First-principles data

Task: estimate the DFT-LDA result for KCoNiIn9 in P-6m2.
Answer: formation energy from the elements -0.14 eV/atom

Q: What does DFT (PBEsol) give for Pb2GeSi3C6 in P31m?
A: The formation energy from the elements is 0.57 eV/atom.

Task: estimate the MACE-MPA-0+D3(BJ) (machine-learned potential) result for SrCaTi2O6 in I-42m.
Answer: formation energy from the elements -3.37 eV/atom

Task: estimate the DFT (PBEsol) result for Al3GaO6 in Cm.
Answer: formation energy from the elements -2.81 eV/atom

In the lab, GaSb (F-43m) shows a formation enthalpy of -41.8 kJ/mol (298 K).
Task: estimate the DFT (PBEsol) result for zinc-blende GaSb in F-43m.
Answer: formation energy from the elements -0.12 eV/atom

Task: estimate the PET-OMat-S (machine-learned potential) result for Pd4Se in P-42_1c.
Answer: formation energy from the elements -0.15 eV/atom

Task: estimate the PET-OMat-S (machine-learned potential) result for SnGeSi in Imm2.
Answer: formation energy from the elements 0.10 eV/atom

Experiment gives GeSb2Te4 (R-3m) a formation enthalpy of -79.14 kJ/mol, or -0.1172 eV/atom (layered tetradymite-like, 298 K, silver-saturated, extrapolated from 455-505 K, EMF of galvanic cells).
Task: estimate the r2SCAN meta-GGA result for GST124 in R-3m (remark: doubtful: it includes the strain energy of another functional's geometry).
Answer: formation energy from the elements 0.05 eV/atom

When MoTe2 (P21/m) is measured, the formation enthalpy is -84 kJ/mol (powder, 298.15 K, quoted from O'Hare and Hope).
Task: estimate the PET-OMat-S (machine-learned potential) result for 1T'-molybdenum ditelluride (remark: doubtful: it includes the strain energy of another functional's geometry).
Answer: formation energy from the elements -0.24 eV/atom

Q: What does PBE+D3(BJ) give for Ga3Al2As3Sb2 in R3m (remark: doubtful: it includes the strain energy of another functional's geometry)?
A: The formation energy from the elements is -0.23 eV/atom.

Q: What does PET-OMAD-S (machine-learned potential) give for AuInSn in R-3m?
A: The formation energy from the elements is -0.20 eV/atom.

In experiments on InSb (F-43m), the formation enthalpy is -7.44 kcal/mol (298 K).
Task: estimate the DFT (PBE) result for beta-tin-type InSb in I-4m2.
Answer: formation energy from the elements 0.00 eV/atom